| formula | symmetry | case | method | result | experiment |
|---|---|---|---|---|---|
| ZrO2 | Pca21 | - | DFT-LDA | a-axis lattice constant 5.219 angstrom; lattice parameter b 5.024 angstrom; c 5.037 angstrom; ρ<sub>calc</sub> 6.197 g/cm³; mean nearest-neighbour distance 2.059 angstrom; smallest interatomic separation 2.029 angstrom | a = 5.26, b = 5.068, c = 5.077 Å (diffraction, on the paper's own axes); ZrO2 (phase not stated): density 5.76 g/cm³ |
| In2GaAlO6 | R3 | Hg substituting for Al, 1 in 4 | DFT-LDA | total spin moment per cell 1 Bohr magnetons; highest spin moment of any atom 0.110 Bohr magnetons | - |